Simulation summary

[PBEsol] La3Ni2Au in P4/mmm: bulk elastic modulus = 71 GPa
[PET-OMat-S (machine-learned potential)] NbWSiC3 in P3m1, +1.6% biaxial strain in the (10-10) plane: E_strained − E_unstrained = 6.795 meV atom⁻¹, mean in-plane stress (negative in compression) = 5.654 GPa
[HSE06] MgScNO in P4/mmm: theoretical Eg = 2.0 eV
[PET-OMat-S (machine-learned potential)] HfZr2Ti6CN2 in Cm: polycrystalline shear modulus in the Voigt-Reuss-Hill approximation = 65.35 GPa, Hill Young's modulus EH = 168.0 GPa, largest normal-mode wavenumber at the simulation cell's Brillouin-zone center = 645.1 cm^-1, energy of mixing ΔE_mix (reference states: Zr3Ti6CN2 and Hf3Ti6CN2, both in space group C2/m) = -0.841 meV atom⁻¹, Poisson's ratio (Voigt–Reuss–Hill average) = 0.285, speed of sound (longitudinal, polycrystalline) = 5.919 km/s
[SCAN] ordered Mg0.5Cd0.25Zn0.25O in P-4m2, +2% biaxial strain in the (001) plane: V/N = 13 Å³/atom
[vdW-DF2] RbKPdBr4 in Pmmm, at 1.5 GPa: minimum optical phonon frequency ω_min at the Γ point (imaginary modes negative) = 65.36 cm^-1
[HSE06] NaGaIn2I6 in R-3: average electron effective mass = 1.39 mₑ
[mBEEF] CuGeSb in P213: V/N = 19 Å³/atom
[PBEsol] NbZr2C in Cmcm, +2% biaxial strain in the (010) plane (remark: without LO-TO splitting): highest optical phonon frequency at Γ = 485 cm^-1
[r2SCAN] ZnAg5 in P4/mmm: ΔEf = 0.0 eV atom⁻¹
[r2SCAN] Mg2CdZnS4 in Cm: ΔEf = -1.3 eV atom⁻¹
[r2SCAN] Ga4AsBi3 in I-42m, on the lattice of Ga4AsSb3: minimum optical phonon frequency ω_min at the Γ point (imaginary modes negative) = 33.08 cm^-1
[optB86b-vdW+SOC] CoPd5 in Cmmm: density of states within about 0.2 eV of the Fermi energy = 1.477 states/eV per atom, max. atomic spin moment ms = 2.095 μ_B, largest single-atom μ_orb (magnitude) = 0.133 μ_B
[PBEsol] Li3AsO4 in I-42m: polycrystalline shear modulus in the Voigt-Reuss-Hill approximation = 37.43 GPa, Hill Young's modulus EH = 95.04 GPa, elastic stiffness constant C11 = 98.40 GPa, elastic stiffness constant C12 = 49.81 GPa, elastic stiffness constant C13 = 57.00 GPa
[SCAN] Y3GaN in Pm-3m: ΔEf = -1.1 eV atom⁻¹
[PBEsol] TaZn7 in Fm-3m: bulk elastic modulus = 113 GPa
[r²SCAN+D3(BJ)] ordered Ta3Te0.5S1.5 in Amm2: V/N = 19 Å³/atom
[MS2] Mg2LaZn3 in P6/mmm: theoretical Eg = 0.0 eV
[PBEsol] 8H-SiC in P63mc: V/N = 10 Å³/atom [measured: volume = 10.34 Å³/atom (8-layer polytype, diffraction)]
[PBEsol] Au4Te2SeS in Cm: calculated density = 9.994 g/cc, average nearest-neighbor distance = 2.550 Å, cell parameter a = 11.53 Å, b-axis length = 4.066 Å, lattice parameter c = 8.183 Å, cell angle beta (conventional cell) = 91.33 degrees
[rVV10] ordered TiTe0.5Se2.5 in Pm: density of states within about 0.4 eV of the Fermi energy = 0.274 states/eV per atom, polycrystalline shear modulus in the Voigt-Reuss-Hill approximation = 15.28 GPa, Hill Young's modulus EH = 39.47 GPa, largest normal-mode wavenumber at the simulation cell's Brillouin-zone center = 295.8 cm^-1, energy of mixing ΔE_mix (reference states: TiSe3 and TiTe3, both in space group P21/m) = 0.228 meV atom⁻¹, Poisson's ratio (Voigt–Reuss–Hill average) = 0.291
[HSE06] Zr2Al3 in Fdd2: density of states within about 0.2 eV of the Fermi energy = 0.415 states/eV per atom
[r2SCAN] SrPbO3 in R-3: V/N = 16 Å³/atom [measured: SrPbO3 (Pnma): volume = 14.54 Å³/atom (diffraction)]
[BEEF-vdW] AgBeAs in P63/mmc: V/N = 17 Å³/atom
[r2SCAN] ZrRuRhZn in Pmmm: cell parameter a = 3.348 Å, b-axis length = 4.251 Å, lattice parameter c = 4.270 Å, calculated density = 9.853 g/cc, average nearest-neighbor distance = 2.705 Å
[r2SCAN] Cs3F2Br in P-3m1, -1.5% biaxial strain in the (10-10) plane: E_strained − E_unstrained = 1.275 meV atom⁻¹, mean in-plane stress (negative in compression) = -0.420 GPa
[r2SCAN] Au2Ag8InSn in Cm: V/N = 18 Å³/atom
[SevenNet-0 (machine-learned potential)] CrNi2 in Cmcm, on the lattice of WNi2: minimum optical phonon frequency ω_min at the Γ point (imaginary modes negative) = 75.18 cm^-1
[WC] CsCl-type PdAl: V/N = 14 Å³/atom
[LDA] LaScSe2 in P4/mmm, on the lattice of YScSe2: density of states within about 0.2 eV of the Fermi energy = 0.573 states/eV per atom, average vF = 6.362 10⁵ m/s
[PBEsol] Li3PSe3S in Cm: bulk elastic modulus = 30 GPa
[SevenNet-l3i5 (machine-learned potential)] SrLaAg2Si2 in P-3m1, on the lattice of SrLaAg2Ge2: minimum optical phonon frequency ω_min at the Γ point (imaginary modes negative) = 71.03 cm^-1